1. Fe3O4 [Cmcm, no. 63]: r²SCAN+U, with HSE06's ε∞ low-frequency dielectric constant 43.5; vs experimental value: Fe3O4 (magnetite, Fd-3m): static permittivity 20 (298 K, at 0.1-10 MHz)
2. α-BiB3O6 [C2]: DFT-HSE06 bulk modulus K at the HSE06 level 53 GPa, elastic shear modulus μ at the HSE06 level 29 GPa, HSE06 Young's modulus 73 GPa; vs experimental value: bulk modulus 38 GPa (high-pressure powder XRD)